rock salt NaF (space group Fm-3m) by r2SCAN+D3 → computed lowest direct bandgap 7.41 eV; vs measured: band gap = 11.6 eV (NaCl structure)
antifluorite Na₂S by HSE06+D3 → computed band gap 3.80 eV
rock salt AgF (space group Fm-3m) by BEEF-vdW → V/N 16.6 Å³ per atom; vs measured: volume = 14.89 Å³/atom (diffraction)
chalcopyrite CuInSe2 (space group I-42d) by vdW-DF-cx → a-axis length 5.791 angstrom, c-axis lattice parameter 11.663 angstrom; vs measured: a = 5.785, c = 11.56 Å (chalcopyrite, 298 K)
YAG (Y3Al5O12) (space group Ia-3d) by HSEsol (remark: of the electrons alone, at long wavelengths) → refraction index 1.82, birefringence 0.000; vs measured: refractive index = 1.833 (mean index)
orthorhombic SrH₂ by rev-vdW-DF2 → formation energy per atom -0.63 eV atom⁻¹; vs measured: formation enthalpy = -180.3 kJ/mol (298 K)
spinel Co₃O₄ by r2SCAN+D3 (remark: D3 may have made this false; the highest polar mode's) → ω_TO(Γ) 660 cm^-1
ZnBaF₄ (space group Cmc2₁) by BEEF-vdW → formation energy per atom -3.25 eV atom⁻¹
Heusler Co2FeGe (space group Fm-3m) by PBE+D3 → formation energy per atom -0.20 eV atom⁻¹; vs measured: formation enthalpy = -46.39 kJ/mol (powder, 298 K, high-temperature direct synthesis calorimetry)
HgCs₂Se₂ (space group Pbam) by vdW-DF-cx → V/N 39.8 Å³ per atom; vs measured: volume = 39.83 Å³/atom (100 K, diffraction)
B11 AgZr (space group P4/nmm) by revPBE → a-axis length 3.516 angstrom, c-axis lattice parameter 6.699 angstrom; vs measured: a = 3.47 Å (TiCu type (B11))
A15-type V₃Ge by LAK → computed lowest direct bandgap 0.18 eV